Computed values

Mn2CoAl (F-43m), +1.5% (110) biaxial strain | HSE06 | magnetic moment: 2.0 μB per atom; vs expt.: unstrained Mn2CoAl (F-43m): saturation moment per atom 0.4825 μB (polycrystal, spontaneous magnetisation from isotherms at 2 K up to 10 T)
CoNi (Pm-3m) | WC | magnetic moment: 1.1 μB per atom; vs expt.: CoNi (alloy, Fm-3m): saturation moment per atom 1.235 μB (magnetic induction)
IrCo2PdGa4 (R-3m) | PBEsol | magnetic moment: 0.2 μB per atom
MgMn2Cl6 (C2/m) | r2SCAN (remark: not the ground state) | magnetic moment: 1.1 μB per atom
NpCo2Si2 (I4/mmm) | PBEsol+SOC (remark: not the ground state) | magnetic moment: 0.6 μB per atom
NpAlGa (P6/mmm), P6/mmm-ordered, unlike-pair fraction 40% | PBEsol | magnetic moment: 1.2 μB per atom
CrZnO2 (R-3m), on the lattice of MoZnO2 | mBEEF | magnetic moment: 0.6 μB per atom
FeGe2 (I4/mcm), -1.5% uniaxial strain along [001] | r2SCAN | magnetic moment: 0.6 μB per atom
Mn2Pd4SiGe (Amm2), ferromagnetic (110) sheets with alternating magnetization | MS-B86bl | magnetic moment: 0.0 μB per atom
CrSnS2 (R-3m), moments aligned ↑↑↓ | HSE06 | magnetic moment: 0.2 μB per atom
cubic BaFeO3 (Pm-3m) | LDA+U | magnetic moment: 0.8 μB per atom; vs expt.: saturation moment per atom 0.7 μB (cubic perovskite, powder, in a saturating field, magnetisation)
Co3Al2 (R-3m) | v2-sregTM | magnetic moment: 0.6 μB per atom
Na2MnSnO4 (P2/m), ferromagnetic (010) sheets with alternating magnetization | HSE06 | magnetic moment: 0.0 μB per atom
RhNi3Cu4 (I4/mmm), at 15 GPa | LDA | magnetic moment: 0.1 μB per atom
Rb2CaMn2Te4 (C2/m) | HSE06 | magnetic moment: 0.0 μB per atom
CaMnTeSO8 (P3m1), on the lattice of CaMgTeSO8 | r2SCAN | magnetic moment: 0.4 μB per atom
CeAg2In (P4_2/mmc) | PBEsol | magnetic moment: 0.3 μB per atom
U2Co3Si (P63/mmc), +1.2% biaxial strain in the (0001) plane | BEEF-vdW | magnetic moment: 0.3 μB per atom
IrCoPb2 (P4/mmm) | r²SCAN+SOC | magnetic moment: 0.5 μB per atom
CoPt7 (I4/mmm), +1.6% (001) biaxial strain | SOGGA | magnetic moment: 0.5 μB per atom
Nb6Co7 μ phase, at 10 GPa | r2SCAN | magnetic moment: 0.3 μB per atom
Co3IrNi4 (P4/mmm) | PBEsol | magnetic moment: 0.9 μB per atom
HgMnBr6 (C2/m) | LDA | magnetic moment: 0.4 μB per atom
MnFe3PtNi (Pm) | BLYP | magnetic moment: 1.6 μB per atom
beta-Mn2V2O7 (C2/m), -0.8% (001) biaxial strain | GAM | magnetic moment: 0.9 μB per atom
Fe2Ni5Pd5 (Pmmm), Pmmm-ordered, unlike-pair fraction 33% | r2SCAN | magnetic moment: 1.0 μB per atom
MnNi7 (Im-3m) | AM05 | magnetic moment: 0.9 μB per atom
SmAg2Zn (R-3m) | r2SCAN | magnetic moment: 1.5 μB per atom
Li3NpO4 (Fmmm) | PBEsol+U | magnetic moment: 0.2 μB per atom
CrAu3 (Pm-3m) | LDA | magnetic moment: 1.1 μB per atom
VPd7 (Fm-3m) | vdW-DF-cx | magnetic moment: 0.2 μB per atom
MnInAl2 (I4/mmm) | r2SCAN | magnetic moment: 0.7 μB per atom